First-principles data

compound & space group & method & average volume per atom [Å³ per atom] & expt. \\
\hline
TiPt2Se5Te & Cm & SCAN+rVV10 & 23.4 & - \\
awaruite (Ni$_3$Fe) & - & DFT (PBEsol) & 10.6 & volume 11.14 Å³/atom (diffraction) \\
Hf$_5$Mo & Cmmm, #65 & DFT (r2SCAN) & 21.1 & - \\
HfZr$_2$NbN$_4$ & I4/mmm, #139 & DFT (r2SCAN) & 11.6 & - \\
In$_3$O$_4$I & P4/mmm, #123 & DFT (LDA) & 16.2 & - \\
Sr$_6$SbAs$_2$Br$_3$ & C2/m, #12 & PET-OMat-S+D3(BJ) (machine-learned potential) & 33.5 & - \\
BaSrSe₂O₈ & R3̄, no. 148 & AM05 & 16.0 & - \\
In2SbTe & P4/mmm & DFT (r2SCAN) & 29.0 & - \\
KIrTe$_2$ & P$\bar{3}$m1, #164 & SevenNet-0 (machine-learned potential) & 29.3 & - \\
Y$_3$Pd$_2$Zn & P4/mmm, #123 & DFT (PBEsol) & 21.1 & - \\
LaRhPb$_3$ & I4mm, #107 & DFT (PBEsol) & 26.9 & - \\
MgHg$_7$SSe$_7$ & P3m1, #156 & r2SCAN+rVV10 & 28.2 & - \\
AuAg2In & I4/mmm & MACE-MPA-0 (machine-learned potential) & 19.0 & - \\
CaZn2Ga2N4 & Cm & DFT (PBEsol) & 12.1 & - \\
BaCaZnAu$_2$ & I$\bar{4}$m2, #119 & DFT (PBEsol) & 25.4 & - \\
Ga6NP4As & P3m1 & GFN1-xTB (tight binding) & 21.2 & - \\